DFT results

FeSbTe (P21/c) / HSE06 / calculated band gap 0.00 eV
rucklidgeite (PbBi₂Te₄) / HSE06 / calculated band gap 0.94 eV; vs measured: band gap 0.23 eV (an indirect gap, at 17 K, by angle-resolved photoemission, on a single crystal)